First-principles data

formula  space group  observed  functional  remark  bulk modulus [GPa]
B8 Fe1 Re1 Th2  #38  -  PET-OMat-S (machine-learned potential)  -  220
Cd1 Pb1 S1 Se1  #160  -  PET-MAD-S 1.6 (machine-learned potential)  -  38
Hg2 S3 Zn1  #44  -  r²SCAN  -  64
Al1 B5 Ga1 In1 N8  #6  -  GGA-PBEsol  -  235
Cs1 F6 K1 Si1  #216  -  LDA  -  27
Co1 Ru1 Si2  #4  -  PET-OMat-S (machine-learned potential)  -  204
Ir1 Pt1 Si2  #11  -  SevenNet-l3i5 (machine-learned potential)  -  178
C1 Mo3 N1 Ti1  #44  -  PET-OMAD-S (machine-learned potential)  -  238
Ta2NbN3  Imm2  -  MACE-MPA-0 (machine-learned potential)  -  350
Pd3 Pt1 S4 Se4  #2  -  MACE-MPA-0 (machine-learned potential)  doubtful: it relaxed to a cell whose proportions differ from the given one's by over 8%  28
Al1 N10 Sc8 Y1  #65  -  PET-OMat-S (machine-learned potential)  -  190
Cd4 Se3 Te1  #215  -  bond-order (force field)  -  42
Pb7 S6 Se1  #166  -  PET-OMat-S (machine-learned potential)  -  48
Cd1 O2 Zn1  #65  -  LDA  -  128
Al3 Ga1 N2 P2  #6  -  GGA-PBEsol  -  117
ScAlO3  R-3  ScAlO3 (orthorhombic perovskite, Pnma): bulk modulus = 232 GPa (298 K)  MACE-MPA-0 (machine-learned potential)  -  196
Al10 As4 P1 Sb5  #1  -  PET-MAD-S 1.6 (machine-learned potential)  -  59
Cu3 In1 Y4  #229  -  GGA-PBEsol  -  73
WMoTeSSe2  Pm  -  PET-OMAD-S+D3(BJ) (machine-learned potential)  -  73
antiperovskite Sc₃InC  -  -  GGA-PBE  -  98
Mo1 O8 Pb2 W1  #82  -  GGA-PBEsol  -  75
K3AuO  Pm-3m  -  MACE-MPA-0 (machine-learned potential)  -  18
AlN  Fm-3m  bulk modulus = 295 GPa (powder, diamond anvil cell equation of state)  PET-OMAD-S (machine-learned potential)  -  252
Ga6 N1 P5  #157  -  GGA-PBEsol  -  95
As1 Br1 W1  #186  -  PET-MAD-S 1.6+D3(BJ) (machine-learned potential)  -  50
face-centered cubic Pt  -  bulk modulus = 276.4 GPa (300 K, Vinet fit, shock compression)  EAM (force field)  -  237
Hf2 O16 Si4 Sn1 Zr1  #71  -  SevenNet-l3i5 (machine-learned potential)  -  240
Ni5 Pt2  #166  -  PET-OMat-S (machine-learned potential)  -  214
HfZrSiGeO8  P2  -  SevenNet-0 (machine-learned potential)  -  180
Sb2 Se1 Te2  #11  Sb2 Se1 Te2 (R-3m): bulk modulus = 44 GPa (powder, high-pressure X-ray diffraction)  GGA-PBE  -  14
Ag1 Au1 Pt2  #12  -  GGA-PBEsol  -  214
InGaAl2P4  R3m  -  PET-OMAD-S (machine-learned potential)  -  76